First-principles data

tetragonal Mo2VSi6 (I4/mmm, No. 139), spin-unpolarized by DFT (r2SCAN) → enthalpy of formation -0.45 eV per atom
rhombohedral Si2ClF7 (R3m, No. 160) by r²SCAN+D4 → magnetization M 0.00 μB/atom
LiSc2NbC2 (P63/mmc), compare: elements by DFT (PBEsol) → V0 (PBEsol) 15.79 Å3/atom, PBEsol formation energy -0.514 eV per atom
tetragonal Mn2LaSr2O7 (I4mm, No. 107) by DFT (r2SCAN) → volumetric mass density 5.96 g cm⁻³, decomposition energy (negative if stable) 20 meV atom⁻¹, cohesive energy 5.70 eV per atom, DOS at EF 0.08 per eV per atom
triclinic Hg3O2Cl2 (P-1, No. 2) by r²SCAN+rVV10 → volume per atom 20.7 Å3/atom; vs lab value: Hg3O2Cl2 (P21/c): volume 19.73 Å³/atom (diffraction)
hexagonal RuTiAs (P-62m, No. 189) by DFT (r2SCAN) → enthalpy of formation -0.77 eV per atom
hexagonal PdYSb (P6_3mc, No. 186) by DFT (PBE) → volumetric mass density 7.41 g cm⁻³, decomposition energy (negative if stable) 24 meV atom⁻¹, cohesive energy 4.63 eV per atom, DOS at EF 0.032 per eV per atom
orthorhombic AlMnRbF6 (Imma, No. 74) by r²SCAN+U → volume per atom 14.6 Å3/atom
Heusler GaTaNi2 by DFT (r2SCAN) → volumetric mass density 11.77 g cm⁻³, decomposition energy (negative if stable) 37 meV atom⁻¹, cohesive energy 5.39 eV per atom, DOS at EF 0.48 per eV per atom
tetragonal CrMn2F6 (P4_2/mnm, No. 136) by r²SCAN+U → volume per atom 13.3 Å3/atom
orthorhombic vanadium(II) oxide (VO) (Pmmn, No. 59) by DFT (PBE) → volumetric mass density 5.83 g cm⁻³, decomposition energy (negative if stable) 323 meV atom⁻¹, cohesive energy 5.92 eV per atom; vs lab value: VO (Fm-3m): density 5.758 g/cm³; VO (cubic, Fm-3m): cohesive energy 6.1555 eV per atom (0 K)
tetragonal InRh5EuAs2 (P4/mmm, No. 123) by DFT (r2SCAN) → largest local moment 6.72 μB, spontaneous magnetization 0.48 T, unsigned degree of spin polarisation at EF 34 %, energy of the lowest non-ferromagnetic order relative to the ferromagnetic state 3 meV per magnetic atom
monoclinic Cu2K6O5 (C2/m, No. 12) by DFT (r2SCAN) → enthalpy of formation -1.16 eV per atom
triclinic Sn3TlAuK4 (P1, No. 1) by hybrid DFT (HSE06) → calculated E_gap 0.61 eV
2H-tungsten(IV) selenide by DD-r²SCANH with spin-orbit coupling → calculated E_gap 1.46 eV; vs lab value: band gap 1.2 eV (2H, bulk, indirect)
ScTa2C3 (I4/mmm) by DFT (PBEsol) → C-p PDOS at EF 0.090 per eV per atom of any kind
tetragonal U2Se4S (P4_2/nmc, No. 137) by DFT (r2SCAN) → enthalpy of formation -1.39 eV per atom
cubic InRh2Li (Fm-3m, No. 225) by DFT (r2SCAN) → incompressibility 142 GPa
hexagonal Co2Cs2O5 (P6_3, No. 173), transition: Curie by r²SCAN+U fit to orders, mean field → TC^MFA (total-energy mapping) 1939 K
triclinic Si7O2N7H3 (P1, No. 1) by DD-r²SCANH → lowest direct band-to-band transition energy minus band gap in DD-r2SCANH 0.15 eV
Na4HgF4 (I4/mmm) by r²SCAN+rVV10 → magnetization M 0.00 μB/atom
rhombohedral Eu2PCl (R-3m, No. 166) by r²SCAN+U, with Eu²⁺ and U = 5 eV → Eg (r2SCAN+U, 4f electrons included) 0.37 eV
tetragonal FeCs4O4 (I-4, No. 82) by DFT (PBE) → enthalpy of formation -1.32 eV per atom
tetragonal Zn2SiSe4 (I-42m, No. 121) by HSEsol → enthalpy of formation -0.71 eV per atom
TlIBr2 (R-3m) by hybrid DFT (HSE06) → calculated smallest direct gap 2.70 eV, calculated Eg^SOC 2.19 eV
rhombohedral Ca4Li (R-3m, No. 166) by r²SCAN+rVV10 → volume per atom 39.0 Å3/atom
orthorhombic Ni3LiO4 (Immm, No. 71) by DFT (r2SCAN) (remark: the magnetic order is undecided) → magnetization M 0.00 μB/atom
triclinic LiH2PO4·H2O (P1, No. 1) by r²SCAN+D4 → enthalpy of formation -1.70 eV per atom
Mg3S2F2 (R-3m) by DFT (PBE) → enthalpy of formation -1.95 eV per atom
Mo3B (Cmcm) by DFT (r2SCAN) → volumetric mass density 9.53 g cm⁻³, decomposition energy (negative if stable) 19 meV atom⁻¹, cohesive energy 6.01 eV per atom, DOS at EF 0.47 per eV per atom
tetragonal ZrCu2K2S4 (P4_2/mcm, No. 132) by DFT (PBE) → volume per atom 23.9 Å3/atom
orthorhombic AcYS3 (Pnma, No. 62) by hybrid DFT (HSE06) → calculated E_gap 1.68 eV